{"compound": "akimotoite (MgSiO3)", "space_group": "R-3", "system": "at 3 GPa", "method": "PBEsol", "remark": "doubtful", "directionally averaged hole effective mass (harmonic mean) [m₀]": 2.458}
{"compound": "WTaC", "space_group": "R3m, #160", "method": "PBEsol", "density of states within about 0.2 eV of the Fermi energy [states/eV per atom]": 0.510, "mean magnitude of the group velocity on the Fermi surface [10⁵ m/s]": 5.174, "Hill-averaged shear modulus GH [GPa]": 97.43, "aggregate Young's modulus Y (VRH) [GPa]": 263.1, "elastic tensor component C11 [GPa]": 494.3, "elastic tensor component C12 [GPa]": 156.2}
{"compound": "fluorite CdF2", "system": "under biaxial strain of +2.4% in the (001) plane", "method": "GW (G0W0@PBE)", "calculated direct band gap [eV]": 5.849, "measured": "unstrained CdF2 (Fm-3m): smallest direct gap 8.7 eV"}
{"compound": "TaW2Cu", "space_group": "F-43m, #216", "method": "PBEsol", "calculated density [g/cc]": 16.64, "mean distance to the closest neighbouring atom [Å]": 2.707, "cell length a [Å]": 6.252, "average distance from the Cu site to its 8 nearest neighbors [Å]": 2.707}
{"compound": "MgZn2S2Se", "space_group": "I-4m2, #119", "method": "PBEsol", "directionally averaged hole effective mass (harmonic mean) [m₀]": 0.409, "Hill-averaged shear modulus GH [GPa]": 26.06, "aggregate Young's modulus Y (VRH) [GPa]": 69.19, "elastic tensor component C11 [GPa]": 111.6, "elastic tensor component C12 [GPa]": 33.42}
{"compound": "L12 Pt3In", "space_group": "Pm-3m", "method": "PBEsol", "volume per atom [Å3/atom]": 16, "measured": "volume 15.86 Å³/atom (diffraction)"}
{"compound": "LaIr3B2", "space_group": "P6/mmm, #191", "method": "r2SCAN", "density of states within about 0.2 eV of the Fermi energy [states/eV per atom]": 0.334}
{"compound": "CoPtNiAl3", "space_group": "P4mm", "method": "SevenNet-l3i5 (machine-learned potential)", "ΔHf [eV atom⁻¹]": -0.8}